Simulation summary

When LiSn2Cl5 in P1 (+1% biaxial strain in the (001) plane) is calculated with DFT-PBEsol, the theoretical lowest direct band-gap energy E_dir is 2.578 eV.
When Mo3IrN in Pm-3m is calculated with PBEsol+DMFT, the maximum dynamically screened moment of a d shell in the paramagnetic state is 0.109 μ_B, the max. instantaneous d moment is 1.758 μ_B and the m*/m_band is 1.114.
When Ti3Ru in Immm is calculated with r2SCAN+SOC, the D(E) averaged from about 0.2 eV below to about 0.2 eV above EF is 1.002 states/eV per atom.
When NbW2S2Se4 in P3m1 is calculated with PBEsol+DMFT, the maximum dynamically screened moment of a d shell in the paramagnetic state is 0.242 μ_B, the max. instantaneous d moment is 1.691 μ_B and the m*/m_band is 1.137.
When Li2MgGeTe4 in I-4 is calculated with DFT (r2SCAN) (remark: doubtful), the electron effective mass is 0.66 m_e.
When A15 V3Pt in Pm-3n (at 6 GPa) is calculated with DFT-PBEsol, the D(E) averaged from about 0.2 eV below to about 0.2 eV above EF is 1.382 states/eV per atom.
We ran GW (G0W0@r2SCAN) on BaGe3Te4 in Pm and found that its theoretical lowest direct band-gap energy E_dir is 1.028 eV and its median energy of optical excitations is 3.313 eV.
When Cd2ZnS2Se in P3m1 (at 4.5 GPa) is calculated with PET-MAD-S 1.6 (machine-learned potential), the average volume per atom is 22.8 Å³/atom.
We ran DFT-PBEsol on Ga2AlSb3 in F222 and found that its heat of formation is 0.02 eV per atom.
We ran DFT-PBEsol on Ir7Ni in Fm-3m and found that its D(E) averaged from about 0.2 eV below to about 0.2 eV above EF is 1.106 states/eV per atom, its spin polarization near EF is 2.23 %, its G_Hill is 210.4 GPa, its E_VRH is 529.4 GPa, its elastic modulus C11 is 575.5 GPa and its elastic modulus C12 is 258.7 GPa.
We ran hybrid DFT (HSE06) on LiAg2TaSe4 in I-4 and found that its a-axis length is 6.013 Å, its lattice constant c is 11.68 Å, its ρ is 5.660 g/cm^3, its ⟨dNN⟩ is 2.493 Å, its smallest first-neighbour distance of lithium is 2.562 Å and its d_max from Li to its first coordination shell is 2.562 Å.
When InZr4TiN4 in Cm is calculated with PET-OMAD-S (machine-learned potential), the heat of formation is -1.05 eV per atom.
When Ag3CuRu2 in Amm2 (-0.75% biaxial strain in the (001) plane) is calculated with DFT (LDA), the net spin moment is 0.00 Bohr magnetons per atom.
We ran DFT (r2SCAN) on La2FeTe in R-3m (on the lattice of La2GaTe) and found that its ⟨dNN⟩ is 3.171 Å and its mean bond length between the Fe site and its 6 nearest neighbours is 3.124 Å.
When C3Te2 in Cmce (at 8 GPa) is calculated with r2SCAN+D3(BJ) (remark: doubtful), the theoretical VBM–CBM gap is 0.00 eV.
We ran DFT-PBEsol on Y4PtGa3 in Imm2 (at 1 GPa) and found that its D(E) averaged from about 0.2 eV below to about 0.2 eV above EF is 0.750 states/eV per atom.
When ordered HfSe1.75Te0.25 in P3m1 (-1.5% biaxial strain in the (0001) plane) is calculated with r2SCAN+D3(BJ), the average volume per atom is 25.3 Å³/atom.
We ran DFT (r2SCAN) on HoInSe2 in R-3m and found that its heat of formation is -1.55 eV per atom.
We ran OFR2 on GaSiP in R3m and found that its average volume per atom is 20.0 Å³/atom.
In the lab, CaSnO3 (R-3) shows a = 5.487, c = 15.287 Å (diffraction). In the lab, CaSnO3 (perovskite type, Pnma) shows a density of 5.572 g/cm³ (X-ray cell volume). When ilmenite-type calcium tin oxide is calculated with hybrid DFT (HSE06), the a-axis length is 5.500 Å, the lattice constant c is 15.36 Å, the ρ is 5.120 g/cm^3, the ⟨dNN⟩ is 2.101 Å, the smallest first-neighbour distance of calcium is 2.295 Å and the d_max from Ca to its first coordination shell is 2.469 Å.
When Ca2BiI in P4/mmm is calculated with DFT-PBEsol, the heat of formation is -1.20 eV per atom.
We ran rVV10 on C18H15BrF3NO in P1 (remark: doubtful: the cell isn't fully relaxed) and found that its heat of formation is -0.32 eV per atom.
As measured, UHg2 (P6/mmm) has a = 4.99, c = 3.23 Å (C32) and a density of 15.29 g/cm³ (hexagonal). We ran DFT-PBEsol on UHg2 in P6/mmm and found that its a-axis length is 5.066 Å, its lattice constant c is 2.962 Å, its ρ is 16.12 g/cm^3 and its ⟨dNN⟩ is 2.937 Å.
We ran optB88-vdW on ordered Sr6AgAl0.5In0.5 in Cmmm and found that its D(E) averaged from about 0.4 eV below to about 0.4 eV above EF is 0.916 states/eV per atom.